{"formula": "orthorhombic Pd4Pt2Si3", "sg": "Amm2, no. 38", "xc": "GGA-PBEsol", "remark": "doubtful", "N(E) within ~0.4 eV of E_F [states/eV per atom]": 0.199}
{"formula": "tetragonal thallium gallium diselenide (TlGaSe2)", "sg": "I4/mcm, no. 140", "xc": "r²SCAN", "calculated energy gap [eV]": 0.6, "measured": "TlGaSe2 (C2/c): band gap 1.93 eV"}
{"formula": "tetragonal Cu2Ni2N", "sg": "P4/mmm, no. 123", "case": "Al_Cu defect, 12.5% Al", "xc": "r²SCAN", "remark": "doubtful", "N(E) within ~0.4 eV of E_F [states/eV per atom]": 0.465}
{"formula": "rhombohedral Mo3W", "sg": "R-3m, no. 166", "xc": "GGA-PBE", "lattice parameter a [Å]": 8.958, "unit cell dimension c [Å]": 2.746, "ρ [g/cm^3]": 12.31, "average distance from each atom to its closest neighbor [Å]": 2.743, "shortest interatomic contact [Å]": 2.743}
{"formula": "MgZn2Se3", "sg": "Imm2", "xc": "r²SCAN", "calculated energy gap [eV]": 2.3}
{"formula": "tetragonal Y2Sc3N5(110) slab", "sg": "I4/mmm, no. 139", "case": "9.4 Å film", "xc": "GGA-PBE", "IP [eV]": 3.2}
{"formula": "trigonal Sn2CuCo(10-10) slab", "sg": "P-3m1, no. 164", "case": "13.8 Å film", "xc": "PET-OMat-S (machine-learned potential)", "surface energy per unit area [J/m²]": 0.9}
{"formula": "orthorhombic sodium selenate (Na2SeO4)", "sg": "Fddd, no. 70", "case": "Se_Na^0 defect, 28-atom cell", "xc": "GGA-PBE", "M_tot per cell [μB]": 0.999, "max. atomic spin moment m_s [μB]": 0.496}
{"formula": "trigonal GaBP2(11-20) slab", "sg": "P3m1, no. 156", "case": "5.2 Å film", "xc": "PBE+D4", "IP [eV]": 5.4}
{"formula": "rhombohedral TaTiCN(11-20) slab", "sg": "R3m, no. 160", "case": "7.7 Å film", "xc": "GGA-PBEsol", "average distance from each atom to its closest neighbor [Å]": 2.067, "vertical distance between the film's topmost and bottommost nuclei [Å]": 6.196, "shortest interatomic contact [Å]": 1.994}
{"formula": "rhombohedral InNaF4", "sg": "R-3m, no. 166", "case": "Cd_In defect, 1 in 4", "xc": "PW91", "M_tot per cell [μB]": 0.999, "max. atomic spin moment m_s [μB]": 0.171}
{"formula": "monoclinic GaInSeTe", "sg": "C2, no. 5", "xc": "GGA-PBE", "lattice parameter a [Å]": 10.68, "b lattice parameter [Å]": 8.435, "unit cell dimension c [Å]": 6.758, "ρ [g/cm^3]": 5.398, "average distance from each atom to its closest neighbor [Å]": 2.721, "cell angle beta (conventional cell) [deg]": 127.8}
{"formula": "HfSnO4", "sg": "P21/m", "case": "(010) surface, 5.2 Å film", "xc": "GGA-PBEsol", "average distance from each atom to its closest neighbor [Å]": 2.019, "vertical distance between the film's topmost and bottommost nuclei [Å]": 4.396, "shortest interatomic contact [Å]": 1.964}
{"formula": "monoclinic ZrHfSe2Te2", "sg": "P2/m, no. 10", "case": "I_Te defect, 1 in 8", "xc": "rVV10", "N(E) within ~0.4 eV of E_F [states/eV per atom]": 0.312}
{"formula": "2H beta-gallium(II) selenide", "case": "2D sheet, 2 layers", "xc": "LDA", "calculated energy gap [eV]": 1.3, "measured": "GaSe (P63/mmc): band gap 3.5 eV (film, doped, 1 layer, 77 K, scanning tunnelling spectroscopy)"}
{"formula": "Pb3SnS2Se2", "case": "2D sheet", "xc": "PET-OMat-S (machine-learned potential)", "enthalpy of formation [eV per atom]": -0.5}